DFT results

## YCuS2 (space group Cm)
PBEsol results
volume per atom: 19.5 Å3/atom
lab value: YCuS2 (Pnma): volume = 21.06 Å³/atom (diffraction)

## Br4CsFr3I4 (space group Amm2)
PET-MAD-S 1.6 (machine-learned potential) results
polycrystalline shear modulus in the Voigt-Reuss-Hill approximation: 4.82 GPa
Young's modulus (Voigt–Reuss–Hill average): 12.39 GPa
isotropic Poisson ratio (VRH): 0.286
polycrystalline longitudinal sound velocity: 1.872 km/s
polycrystalline shear wave velocity: 1.025 km/s
Debye characteristic temperature from elastic data: 92.86 K

## Mn2V (space group I4/mmm)
SCAN results
volume per atom: 11.2 Å3/atom

## O4SiZr (space group P6_3mc)
r²SCAN results
volume per atom: 23.4 Å3/atom
lab value: O4SiZr (I41/amd): volume = 10.94 Å³/atom (diffraction)

## TiIrRhPt (space group Pmmm), +1.5% uniaxial strain along [100]
HSE06 results
calculated bandgap energy: 0.00 eV

## ordered BaTe0.75S0.25 (space group Pm-3m)
r²SCAN results
ΔHf: -2.14 eV atom⁻¹

## Rb2InBiIBr5 (space group P1)
r²SCAN results
calculated Eg^dir: 1.581 eV

## O6Sc2SrZr (space group P-3m1)
PBEsol results
remark: doubtful
direction-averaged lattice contribution to the thermal conductivity at 300 K: 4.498 W m-1 K-1
phonon thermal conductivity κph in the plane normal to c at 300 K: 4.940 W m-1 K-1
average lattice thermal conductivity of the isotopically pure crystal at 300 K: 4.505 W m-1 K-1

## Al2CO (space group P-4m2)
PBEsol results
CBM effective mass: 0.26 m0

## MoSiZr (space group P-62m)
LDA results
density of electronic states g(E) within roughly 0.2 eV on either side of the Fermi level: 1.059 states/eV per atom

## BaGaRh2 (space group R-3m)
r2SCAN+D3(BJ) results
calculated bandgap energy: 0.00 eV

## Na3LiTe2 (space group P-4m2)
TASK results
directionally averaged hole effective mass (harmonic mean): 0.920 m0

## In2RbSe4Tl (space group P-6m2), +2% equibiaxial strain in (10-10), other strain components zero
PBEsol results
softest optical mode frequency at q = 0 (negative if unstable): 29.67 cm^-1

## B2CuLaRu (space group I-4m2)
r²SCAN results
calculated bandgap energy: 0.00 eV

## Mn2RuTi2 (space group R-3m)
LDA (VWN) results
net magnetization: 0.80 μB per atom

## VNb2C2 (space group R-3m)
r²SCAN results
resistivity ρ at 300 K: 17.9 micro-ohm cm